Calculated properties

(001)-oriented PdRh3 surface (space group P4/mmm) by the study of adsorption in the RPA (on RPBE's orbitals and structures) → RPA site-preference energy of CO (top minus best other site) 0.01 eV, RPA site energy difference for adsorbed H (atop minus most favorable other site) 0.35 eV
Co8Ni3 (space group C2/m), interstitial H by r2SCAN → single-atom hydrogen binding energy in the host -0.25 eV, ΔV_rel(H_i) 2.1 Å3, net cell magnetic moment change ΔM for one added H atom -0.32 Bohr magnetons, net magnetic moment reduction caused by one added H atom 0.32 Bohr magnetons
Sc2MgHf (space group P4/mmm) by r2SCAN → shear modulus 37 GPa, Young's modulus of elasticity 93 GPa
Au3Ba6Sb (space group P21/m) by r2SCAN → bulk modulus 23 GPa
ZrCoSi (space group Pnma) by r2SCAN (remark: the magnetic order is undecided) → largest site-resolved magnetic moment 0.85 Bohr magnetons, μ0M 0.21 T, abs((N_↑ − N_↓)/(N_↑ + N_↓)) at EF 15 %, magnetic energy difference ΔE = E_other − EFM (lowest-energy other order) 1 meV per magnetic atom
Ta2Cr2O11 (space group R-3m), pH: 7 by a Pourbaix diagram (r²SCAN+rVV10, with tabulated energies of ions and oxides) → aqueous decomposition free energy ΔG_pbx at 1.23 V and pH 7 0.11 eV/atom, fraction of non-O, non-H atoms dissolved or released as gas at pH 7 and 1.23 V 50 %, volume of O-bearing solid corrosion products normalized to the volume of material consumed (pH 7, 1.23 V) 0.4
(013)-oriented AlReSc surface (space group Imma) by r2SCAN → vacuum work function 4.21 eV
Cu2GeSe2S (space group Cc) by r²SCAN+rVV10 → bulk modulus 75 GPa
Co2GeO4 (space group Fd-3m) by r²SCAN+U → largest site-resolved magnetic moment 2.61 Bohr magnetons, μ0M 0.00 T, magnetic energy difference ΔE = E_other − EFM (lowest-energy other order) -1 meV per magnetic atom; vs measured: ordered moment 3 μB (spinel, slightly tetragonal below the Neel temperature, for Co)
chalcopyrite AlLiTe2 by HSE06 → formation energy -0.86 eV/atom
tetragonal Ta2Bi2SrO9 by r2SCAN → ρ_calc 8.93 g/cm3, energy relative to competing phases 21 meV/atom, cohesive energy per atom 6.00 eV/atom; vs measured: Ta2Bi2SrO9 (Cmc21): density 8.801 g/cm³ (from XRD lattice parameters)
ZnAg2GeSeS3 (space group Cm) by r²SCAN+rVV10, without spin-orbit coupling, at 300 K → DOS effective mass of electrons mde 0.16 mₑ, m*_DOS,h 2.04 mₑ
SmNaF4 (space group P1) by HSE06 (remark: 4f levels left out) → calculated energy gap 9.60 eV
TbKTe2 (space group R-3m) by r2SCAN → shear modulus 19 GPa, Young's modulus of elasticity 48 GPa
Mo2Y5O12 (space group C2/m) by r2SCAN (remark: the magnetic order is undecided) → net magnetization 0.05 μB per atom
Hf6In2N (space group Fm-3m) by r2SCAN → surface energy weighted by Wulff facet area fractions 1.683 J/m2, Wulff area fraction of the main facet family 62 %, Wulff shape flatness 1, crystal elongation from the Wulff construction 1, sphericity of the equilibrium crystal shape 0.93, formation energy of a 5-nanometer particle -0.282 eV/atom
K2Y2B2P4O18H2 (space group P-1) by r2SCAN → ρ_calc 2.99 g/cm3, energy relative to competing phases 7 meV/atom, cohesive energy per atom 5.74 eV/atom
Al2CS (space group I-42d) by the study of doping limits (r²SCAN+rVV10, against HSE06's band edges) → E_CBM − E_pin for n-type doping -0.78 eV, p-type pinning level E_pin − E_VBM 1.15 eV, max(n-type doping limit below CBM, p-type doping limit above VBM) 1.15 eV
Bi3O2S3 (space group Cmce) by r²SCAN+rVV10 → formation energy -0.82 eV/atom
Hf4NiGa (space group P4/mcc), (100) surface by r2SCAN → vacuum work function 4.22 eV
Y2ZnS4 (space group Pnma), (310) surface by r2SCAN → surface energy γ 0.74 J/m2
SnGe4Te4Se (space group R3m) by r²SCAN+rVV10 → bulk modulus 38 GPa
NiY2BaO5 (space group Immm) by r²SCAN+U+rVV10, without spin-orbit coupling, averaged at 300 K, over all directions → direction-averaged hole mass 1.59 mₑ
Tc2P3 (space group C2/m) by r2SCAN → formation energy -0.60 eV/atom